DFT results

Calculations on olivine LiFePO4 with RPBE (remark: not the ground state) yield a net magnetic moment of 0.6 μB per atom. When LiFePO4 (Pnma) is measured, the saturation moment per atom is 0.6286 μB (orthorhombic olivine, single crystal, in a saturating field, 5 K, pulsed-field magnetization).
Calculations on TiCrN2 in P4/mmm with DFT (PBE) yield a net magnetic moment of 0.6 μB per atom.
Calculations on CoPd in P3m1 (spins ferromagnetic) with r2SCAN meta-GGA yield a net magnetic moment of 1.1 μB per atom. In experiments on CoPd (Fm-3m), the saturation moment per atom is 1.16 μB (extrapolated to 0 K and infinite field, magnetic induction).
With MS2, we obtain for CrFe2Co2Ni7 in P-4m2 a net magnetic moment of 1.2 μB per atom.
With DFT (PBEsol), we obtain for TiTa3Co8 in P-4m2 a net magnetic moment of 0.2 μB per atom.
Calculations on SrCaRu2O6 in I-42m (at 12 gigapascals) with DFT (PBE) yield a net magnetic moment of 0.3 μB per atom.
Calculations on ilmenite (TiFeO3) with DFT (PBE) yield a net magnetic moment of 0.8 μB per atom.
With DFT (PBEsol), we obtain for TiV3O8 in Cmmm a net magnetic moment of 0.2 μB per atom.
With revPBE, we obtain for B2 TiCu in Pm-3m a net magnetic moment of 0.4 μB per atom.
With DFT-LDA, we obtain for Ni3Mn in Pm-3m (at the lattice parameters of Be3Mn) a net magnetic moment of 0.8 μB per atom. As measured, unstrained Ni3Mn (Cu3Au(L1_2) type, ordered, Pm-3m) has a saturation moment per atom of 1.1 μB (extrapolated to 0 K, highest reported value).
Calculations on PdFe in R-3m with DFT (PBEsol) (remark: not the ground state) yield a net magnetic moment of 0.0 μB per atom. When PdFe (alloy, Fm-3m) is measured, the saturation moment per atom is 1.685 μB (magnetic induction).
Calculations on Sc2Cr9IrPt2 in Cmcm with DFT (PBE) yield a net magnetic moment of 0.0 μB per atom.